Calculated properties

Crystal  Symmetry  Case  Functional  Remark  Result  experiment
tetragonal K2HgF2Cl2  No. 139  -  DFT-PBEsol  -  volumetric mass density 3.474 g cm⁻³; average nearest-neighbor distance 2.391 angstrom; a 5.349 angstrom; lattice constant c 12.96 angstrom; mean bond length between the Hg site and its 2 nearest neighbours 2.183 angstrom  -
tetragonal NaCo2BiO6  No. 99  -  PBE+U  -  largest single-site spin moment (m_max) 3.000 μ_B  -
monoclinic Si2GeO6  No. 5  +3.6% isotropic strain within the (001) plane  DFT-PBEsol  -  V/N 13.8 Å^3/atom  -
monoclinic Ge8SSe7  No. 6  +3% equibiaxial strain in (001), other strain components zero  rev-vdW-DF2  -  average nearest-neighbor distance 2.562 angstrom; d_min(Ge–first shell) 2.433 angstrom; longest Ge bond length in the first coordination shell 2.638 angstrom  -
Ba3HfSn2O9  P-3m1  -  SevenNet-l3i5 (machine-learned potential)  without LO-TO splitting  ω_max(Γ) 751 cm^-1  -
cubic Tl3PBr6  No. 225  at 1 gigapascals  DFT-PBE  -  a 11.11 angstrom; volumetric mass density 5.436 g cm⁻³; average nearest-neighbor distance 2.875 angstrom; d_min(Br–first shell) 2.554 angstrom; longest Br bond length in the first coordination shell 2.554 angstrom; (V − V_0)/V_0 -4.911 %  -
wurtzite CdSe  -  [0001] axis strained uniaxially by -1%  bond-order (force field)  without LO-TO splitting  ω_max(Γ) 229 cm^-1  -
orthorhombic Ta2WMoSi8  No. 35  -2% isotropic strain within the (100) plane  DFT-PBE  -  average DOS within approximately ±0.4 eV of the Fermi level 0.233 states/eV per atom; energy difference ΔE with respect to the unstrained lattice 19.71 meV per atom; mean in-plane normal stress in the tension-positive convention -11.64 GPa  -
tetragonal LiGaO2  No. 92  using the LiInO2 cell parameters  DFT-PBEsol  without LO-TO splitting  ω_max(Γ) 659 cm^-1  -
Ag2TaNbO6  R3  -  HSE06@PBE  -  computed E_g (direct) 3.729 eV  -
monoclinic Pd3Zn3SnGe  No. 6  -  DFT (LDA)  -  average DOS within approximately ±0.2 eV of the Fermi level 0.289 states/eV per atom  -
ε-Ti2N  P42/mnm  +0.5% biaxial strain in the (001) plane  PET-OMat-S (machine-learned potential)  -  V/N 12.5 Å^3/atom  unstrained Ti2N (P42/mnm): volume = 12.37 Å³/atom (diffraction)
trigonal SnMoTe4  No. 156  -  MACE-MPA-0 (machine-learned potential)  doubtful: it includes the strain energy of another functional's geometry  formation enthalpy -0.03 eV atom⁻¹  -
trigonal GeBi2Sb2Te7  No. 164  -  rev-vdW-DF2  doubtful: the gap is so narrow that the bands may be inverted  average electron effective mass 0.12 m_0  -
TaSnS8  P422  -  PET-OMat-S (machine-learned potential)  without LO-TO splitting  ω_max(Γ) 407 cm^-1  -
tetragonal IrAg2CuAl2  No. 115  -  MACE-MPA-0 (machine-learned potential)  -  V/N 18.2 Å^3/atom  -